cubic O24 Pb8 W1 Zr7 [No. 221] by r2SCANh => ΔHf -2.52 eV atom⁻¹
orthorhombic Ge2 K1 Pt1 (100) [No. 63] by r2SCAN meta-GGA => work function 3.30 eV
tetragonal Al3 Cu1 Sm1 (112) [No. 107] by r2SCAN meta-GGA => specific surface energy 1.38 J/m²
orthorhombic Mo1 Nb1 Se4 [No. 59] by r2SCAN+rVV10 => net magnetization 0.00 μB/atom
cubic ordered Hf₀.₁₂₅Zr₀.₈₇₅N (100) [No. 225] by r2SCAN meta-GGA => specific surface energy 1.60 J/m²
rhombohedral C2 Cd1 O6 Zn1 [No. 148] by r2SCAN meta-GGA => shear modulus G 46 GPa, tensile modulus 122 GPa
wurtzite ZnS [P63mc], (11-20) surface, atoms: as cut by r2SCAN+rVV10 => semilocal ionization energy 5.56 eV, χ (semilocal DFT) 2.78 eV [observed: ZnS (cubic, F-43m): electron affinity = 3.9 eV (298 K); ZnS (phase not stated): ionisation energy = 7.5 eV (photothreshold)]
rhombohedral Ir1 Pt1 [No. 166] by r2SCAN meta-GGA => bulk modulus B 325 GPa [observed: Ir0.5Pt0.5 (fcc solid solution, Fm-3m): bulk modulus = 321 GPa (300 K, synchrotron XRD in diamond anvil cell)]
tetragonal S4 Si1 Zn2 (100) [No. 121] by r2SCAN+rVV10 => specific surface energy 0.60 J/m²
monoclinic La1 O6 Ru1 Sr1 Zn1 (111) [No. 7] by r2SCAN meta-GGA (remark: may be polar) => specific surface energy 1.29 J/m²
rhombohedral Ba4 Hf1 O6 [No. 167] by HSE06 hybrid DFT => calculated band gap Eg 4.54 eV
wolframite-type ScNbO4 [P2/c], (010) surface by r2SCAN meta-GGA => specific surface energy 0.96 J/m²
triclinic Bi3 Mo1 O36 Ta12 [No. 1] by r2SCAN meta-GGA (remark: the magnetic order is undecided) => maximum local magnetic moment 1.59 μ_B, saturation magnetic polarisation Js 0.05 T, energy of the lowest non-ferromagnetic order relative to the ferromagnetic state 0.0 meV per magnetic atom
tetragonal ordered Cd₀.₇₅Zn₀.₂₅Te [No. 121] by r2SCAN+rVV10 => theoretical density 5.77 g/cm3, energy above the lowest-energy combination of other phases 4 meV per atom, atomization energy per atom 2.48 eV atom⁻¹
orthorhombic Rh2 Sc7 Te2 [No. 44] by r2SCAN+rVV10 => cell volume per atom 21.8 Å^3/atom
Rb4Au6Se3S2 [P-62c] by r2SCAN+rVV10 => theoretical density 6.92 g/cm3, energy above the lowest-energy combination of other phases -5 meV per atom, atomization energy per atom 3.39 eV atom⁻¹
cubic Mn3 Ni20 P6 (110) [No. 225] by r2SCAN meta-GGA => specific surface energy 1.95 J/m²
hexagonal Al3 Cu2 Sr1 [No. 191] by r2SCAN meta-GGA => net magnetization 0.00 μB/atom
cubic SRO by r2SCAN meta-GGA => maximum local magnetic moment 1.17 μ_B, saturation magnetic polarisation Js 0.40 T, magnitude of the spin polarisation of the Fermi-level density of states 66 %, energy of the lowest non-ferromagnetic order relative to the ferromagnetic state 18 meV per magnetic atom [observed: SrRuO3 (Pnma): ordered moment = 1.4 μB (for Ru, at a low temperature, by neutron diffraction, on a powder); SrRuO3 (orthorhombic, Pnma): saturation magnetisation = 0.25 T (0 K)]
triclinic Ag2 Hg1 Se3 Sn1 Te1 (100) [No. 1] by r2SCAN meta-GGA => specific surface energy 0.23 J/m²
Sb2O2(SO3) [Aem2] by HSE06 hybrid DFT => calculated band gap Eg 3.83 eV
rhombohedral P2 Se6 Ti1 [No. 146] by r2SCAN+rVV10 => net magnetization 0.00 μB/atom
monoclinic Cs2 Cu2 S4 Th1 [No. 12], neutral copper monovacancy, Cu-rich limit by r2SCAN meta-GGA => formation enthalpy 0.72 eV
orthorhombic La3 Ni2 Sn3 [No. 63] by DFT (PBEsol) => net magnetization 0.00 μB/atom
hexagonal Ni1 Rh3 (10-11) [No. 194] by r2SCAN meta-GGA => work function 4.74 eV
BiGaO3 [Pcca], (010) surface by band alignment in G0W0 (on r2SCAN's bands) (remark: about 1.8 eV more on a face of like energy) => G₀W₀ ionisation potential (IP) 5.88 eV, one-shot GW electron affinity at the most stable facet 2.37 eV
hexagonal Ga1 Hf1 Pd2 (10-11) [No. 194] by r2SCAN meta-GGA => specific surface energy 1.86 J/m²
scheelite-type strontium molybdate [No. 88] by HSE06 hybrid DFT => calculated band gap Eg 5.22 eV
monoclinic Bi4 S9 Sb2 [No. 11] by r2SCAN+rVV10 => net magnetization 0.00 μB/atom
rhombohedral B2 Mn1 O6 Zr1 [No. 148] by r2SCAN+U => shear modulus G 67 GPa, tensile modulus 174 GPa
orthorhombic Be1 Hg3 S4 [No. 31] by r2SCAN+rVV10 => shear modulus G 21 GPa, tensile modulus 58 GPa
La27RhPt17 [P1] by r2SCAN meta-GGA => shear modulus G 12 GPa, tensile modulus 35 GPa